Computed values

r²SCAN predicts that the (001) surface of CoNi4 [C2/m] (10.5 Å film) (remark: doubtful: it includes the strain energy of another functional's geometry) has an E_surf of 2.60 J m⁻².
HSEsol predicts that a nanosheet of ε-InSe (3 layers) has a theoretical band gap of 1.42 eV. Experiment gives InSe (P-6m2) an optical gap of 2.84 eV (film, 1 layer, 300 K, photoluminescence).
r²SCAN+D3(BJ) gives Ag2CdHgAs2S6 [P1] (remark: doubtful: it includes the strain energy of another functional's geometry) an excess enthalpy over a mechanical mixture of Cc AgHgAsS3 and Cc AgCdAsS3 of 0.457 meV atom⁻¹.
GGA-PBEsol predicts that the (11-20) face of scandium gallium nitride ScGaN2 [P3m1] (8.4 Å film) has an ionization potential of 4.40 eV.
GGA-PBE gives a neutral Ca vacancy defect in strontium calcium bromide SrCaBr4 [R-3m] (24-atom cell) (remark: doubtful) a net spin magnetization integrated over the cell of 0.280 μ_B and a highest spin moment of any atom of 0.016 μ_B.
GGA-PBEsol predicts that the (100) face of stishovite (SiO2) [P42/mnm] (6.3 Å film) has a mean distance to the closest neighbouring atom of 1.728 Å, a film thickness t from the outermost nuclear positions of 5.978 Å and a closest atom–atom distance of 1.692 Å.
PW91 predicts that a nanosheet of WSSe has a theoretical width of the largest electronic gap close to EF of 1.690 eV and a theoretical energy gap between occupied and unoccupied states of 1.690 eV.
r²SCAN+rVV10 gives the (010) surface of orthorhombic InS [Pnnm] (21.3 Å film) a theoretical band gap of 0.00 eV. As measured, bulk InS (orthorhombic, Pnnm) has a band gap of 1.9 eV.
rev-vdW-DF2 predicts that a Se substitutional on S (site 2 of 4) in niobium tungsten tin sulfide NbW2SnS8 [P-6m2] (1 in 24) has an electronic density of states near the Fermi level (within about 0.4 eV) of 0.255 states/eV per atom.
r²SCAN predicts that the (010) surface of TiGeO4 [Cmmm] (13.0 Å film) has an electron affinity χ of 6.36 eV.
DFT-LDA predicts that the (111) surface of Cs2ZrI6 [Fm-3m] (20.0 Å film) has a theoretical band gap of 1.74 eV.
GGA-PBEsol gives a (001)-cut slab of FeCo2 intermetallic (about 8 Å thick ({0001} on the underlying hexagonal axes), with Ru for the outermost Fe) a work function of 5.21 eV.
GGA-PBEsol predicts that a Fe substitutional on Ni in ZrNi2 intermetallic [Fd-3m] (6.25% Fe) has an electronic density of states near the Fermi level (within about 0.4 eV) of 1.026 states/eV per atom.
RPBE+SOC predicts that a (10-11)-cut slab of Zr (about 10 Å thick) has a theoretical band gap of 0.00 eV.
PW91 predicts that the (110) surface of In [Im-3m] (10.5 Å film) has a work function of 3.73 eV. In the lab, In (phase not stated) shows a work function of 4.12 eV (polycrystal or average over low-index faces).
PET-OMat-S (machine-learned potential) gives a Ti substitutional on vanadium in vanadium tungsten nitride VWN2 [Pmm2] (1 in 8) a substitutional energy of -1.12 eV.
PET-OMAD-S (machine-learned potential) predicts that a N substitutional on C (next to 2 Mo, 1 Nb and 3 Zr) in zirconium niobium molybdenum carbide Zr2NbMoC4 [P-1] (1 in 16) has a substitutional energy of -1.69 eV.
GGA-PBE predicts that Si6CSn5 [Cm] has a unit-cell edge length a of 17.02 Å, a lattice constant b of 3.191 Å, a unit-cell parameter c of 9.872 Å, a density of 4.798 g/cm3, a mean distance to the closest neighbouring atom of 2.356 Å and a cell angle beta (conventional cell) of 92.71 degrees.
GGA-PBEsol predicts that the (001) surface of orthorhombic PtSi [Pnma] (8.9 Å film) has a work function of 4.85 eV. Experimentally, PtSi (Pnma) has a work function of 5.4 eV (approximate mid-value of reported values).
PBE+D3(BJ) gives the (001) surface of InAlO3 [C2/m] (17.6 Å film) an electron affinity χ of 5.33 eV.
DFT-LDA predicts that Al5GaP3As3 [P31m] has a conduction-band effective mass of 0.34 mₑ.
GGA-PBEsol predicts that the (11-20) surface of Al3P2As [P3m1] (5.9 Å film) has an electron affinity χ of 5.22 eV.
r²SCAN gives an O substitutional on N (site 6 of 6) in hafnium titanium niobium nitride Hf2TiNb3N6 [P3m1] (16.7% O) an electronic density of states near the Fermi level (within about 0.4 eV) of 0.333 states/eV per atom.
rev-vdW-DF2 gives a nanosheet of AgSb2AlSe5 [P3m1] (2 layers) a mean distance to the closest neighbouring atom of 2.729 Å, a geometric thickness (center to center of the outermost atoms) of 29.08 Å and an avg. interlayer spacing of 15.84 Å.
GGA-PBE gives an Al substitutional on Si (site 4 of 4) in GeSi2N4 [Pm] (1 in 8) (remark: doubtful: the moment doesn't fit the electron count, so bands are partly filled on this k-mesh) a net spin magnetization integrated over the cell of 0.747 μ_B and a highest spin moment of any atom of 0.121 μ_B.
GFN1-xTB (tight binding) gives a neutral Ta vacancy in TaSi4C5 [P3m1] (40-atom cell) an electronic density of states near the Fermi level (within about 0.4 eV) of 0.194 states/eV per atom.
GGA-PBEsol gives MnP-type PdSi [Pnma] a formation enthalpy of -0.61 eV atom⁻¹. When PdSi (Pnma) is measured, the formation enthalpy is -57.8 kJ/mol.
GGA-PBE predicts that the (100) face of lanthanum aluminum oxide LaAlO3 [I4/mcm] (8.1 Å film) has a mean distance to the closest neighbouring atom of 1.976 Å, a film thickness t from the outermost nuclear positions of 7.394 Å and a closest atom–atom distance of 1.829 Å.
GGA-PBEsol gives the (110) face of tetrataenite (NiFe) (7.1 Å film) a highest spin moment of any atom of 2.969 μ_B.
r²SCAN gives neutral antisite Co on the Ti sublattice in titanium cobalt antimonide TiCoSb [R3m] (under -2% of biaxial strain in the (111) plane (on the ordered crystal's own axes), 24-atom cell, from the pure elements) (remark: doubtful: it includes the strain energy of another functional's geometry) a formation enthalpy of 2.89 eV.
r²SCAN+D3(BJ) gives a neutral S vacancy defect in In3GaSe3S [P3m1] (32-atom cell) an average outward displacement of the defect's nearest neighbors of -0.226 Å and a greatest distance moved by any host atom of 0.226 Å.
GGA-PBE gives the scandium niobium sulfide ScNbS4 [P2/m] an electronic density of states near the Fermi level (within about 0.2 eV) of 0.133 states/eV per atom.